Benchmark for LuNiO3 (P21/c)

Volume. Calculations give 10.28 Å³/atom with r²SCAN+U and 10.28 Å³/atom with HSE06 hybrid DFT. Experiment gives 10.31 Å³/atom (diffraction).